Simulation summary

We ran PBEsol+DMFT on beta-Co₂As₂O₇ (C2/m) (at a pressure of 10 GPa) and found that its calculated band gap is 3.10 eV. When Ca₄Cl₅F₃ (Pm) is calculated with EV93, the calculated band gap is 5.37 eV. When Ga₂AlN₂P (Cm) is calculated with HSE06, the calculated band gap is 1.04 eV. When KMg₄Sb₃ (R-3m) (+3% (0001) biaxial strain, out-of-plane dimension fixed) is calculated with GW (G0W0@r2SCAN), the calculated band gap is 1.51 eV. We ran HISS on Sr₂CuO₃ (Immm) (+2% strain along the [001] axis, no transverse cell relaxation) and found that its calculated band gap is 0.00 eV. As measured, unstrained Sr2CuO3 (single-chain cuprate, Immm) has a band gap of 1.5 eV. When Ag₂GaBTe₄ (I-4) is calculated with HSE06, the calculated band gap is 1.68 eV. When MgZrN₂ (R-3m) (-3% isotropic strain within the (0001) plane) is calculated with PBEsol0, the calculated band gap is 2.36 eV. We ran HSE06 on B20 RuGe (P2₁3) (remark: doubtful) and found that its calculated band gap is 0.57 eV. Experiment gives it a band gap of 0.15 eV (B20 cubic, ceramic, electrical resistivity). We ran HSE06 on TiCu₂ (P4/nmm) and found that its calculated band gap is 0.00 eV. When LaZnPO (R-3m) (keeping the YZnPO lattice) is calculated with r²SCAN, the calculated band gap is 1.59 eV. In the lab, unstrained LaZnPO (phase not stated) shows an optical gap of 1.7 eV (direct allowed; weak absorption tail below 3 eV, assigned with bulk data and calculations, optical absorption). We ran HSE06 on Rh₅Ni (P4/mmm) (ε_[001] = +1%, uniaxial) and found that its calculated band gap is 0.00 eV. When L12 Pt₃In (+2.25% strain along the [111] axis, no transverse cell relaxation) is calculated with HSE06, the calculated band gap is 0.00 eV. As measured, unstrained Pt3In (Cu3Au type, Pm-3m) has a band gap of 0 eV (a metal, no gap). When wurtzite ZnS (ε_[1-100] = -4.5%, uniaxial) is calculated with HSE06, the calculated band gap is 3.32 eV. In the lab, unstrained ZnS (2H, P63mc) shows a band gap of 3.91 eV (2 K, gap at Gamma). We ran HSE06+D3(BJ) on Zr₂SSe₂Te (Pm) (ε_[001] = +2.4%, uniaxial) and found that its calculated band gap is 0.15 eV. We ran OFR2 on Ag₂Ga₂GeO₆ (C2/m) (at a pressure of 3 GPa) and found that its calculated band gap is 1.07 eV. We ran PBEsol on ilmenite CdSnO3 (R-3) (+1.2% biaxial strain in the (10-10) plane) and found that its calculated band gap is 1.02 eV. Experimentally, unstrained CdSnO3 (ilmenite, R-3) has a band gap of 3.07 eV.